Within LDA, Ga3Al3PSb5 [P3m1] is found to have a volume per atom of 27 A^3/atom.
monoclinic vanadium pentoxide (V2O5) [Cm] was studied in PBE, where its volume per atom equals 13 A^3/atom. In experiments on V2O5 (Pmmn), the volume is 12.91 Å³/atom (diffraction).
Within vdW-DF-cx, Pt3PO4F3 [R3] is found to have a volume per atom of 15 A^3/atom.
monoclinic BaSr3Si4N8 [Cm] ((001) in-plane biaxial strain of +3%) was studied in PBEsol, where its volume per atom equals 15 A^3/atom.
Within PBE, orthorhombic InBPSb [Pmm2] is found to have a volume per atom of 22 A^3/atom.
rhombohedral InGaAl2P4 [R3m] (-0.75% strain applied along the [0001] axis) was studied in PET-OMat-S+D3(BJ) (machine-learned potential), where its volume per atom equals 21 A^3/atom.
orthorhombic Zr2NbN3 [Immm] was studied in PBE, where its volume per atom equals 12 A^3/atom.
rhombohedral SbAlPAs [R3m] was studied in PBE, where its volume per atom equals 28 A^3/atom.